Simulation summary

According to r²SCAN+rVV10, monoclinic PdMoSe4 [P2/m, no. 10] has an enthalpy of formation of -0.31 eV atom⁻¹.

At the PBEsol level, orthorhombic TiTaSi2 [Pmm2, no. 25] shows a D(E) averaged from about 0.2 eV below to about 0.2 eV above EF of 0.553 states/eV per atom and a mean Fermi velocity ⟨vF⟩ of 4.942 10⁵ m/s.

In experiments on TiZn2 (P63/mmc), the volume is 15.19 Å³/atom (diffraction). According to SevenNet-l3i5 (machine-learned potential), hexagonal TiZn2 [P6_3/mmc, no. 194] has a mean atomic volume of 15.2 Å³/atom.

According to LDA, tetragonal KLaHf2O6 [P4/mmm, no. 123] (remark: doubtful) has a directionally averaged hole effective mass (harmonic mean) of 1.545 m_0.

At the PBEsol level, hexagonal Nb4P2O [P-6m2, no. 187] shows a mean atomic volume of 15.3 Å³/atom.

According to r²SCAN+rVV10, LaNi2B2C [I4/mmm] has a D(E) averaged from about 0.2 eV below to about 0.2 eV above EF of 0.348 states/eV per atom.

At the r2SCAN level, orthorhombic Tl2ZnVF7 [Ima2, no. 46] shows a calculated Eg sampled on the k-grid (possibly larger than the full-zone gap, set to 0 when less than 0.1 eV) of 0.99 eV.

At the PBEsol level, monoclinic Bi4PO4I [C2/m, no. 12] (+2% biaxial strain in the (010) plane) (remark: doubtful) shows a directionally averaged hole effective mass (harmonic mean) of 0.230 m_0.

At the PBEsol level, hexagonal HfZr [P-6m2, no. 187] (at 3 GPa) shows a D(E) averaged from about 0.2 eV below to about 0.2 eV above EF of 0.895 states/eV per atom and a mean Fermi velocity ⟨vF⟩ of 3.046 10⁵ m/s.

According to TPSS, trigonal Ge5Si3 [P3m1, no. 156] (at 0.5 GPa) has a calculated smallest direct gap of 0.478 eV.

According to PBEsol, orthorhombic CrFe2 [Fmmm, no. 69] (remark: not the ground state) has an enthalpy of formation of 0.05 eV atom⁻¹.

In the lab, SiS2 (Ibam) shows a formation enthalpy of -250.6 kJ/mol, or -0.8658 eV/atom (298 K). According to PBE+D3(BJ), cubic SiS2 [Pa-3, no. 205] has an enthalpy of formation of -0.35 eV atom⁻¹.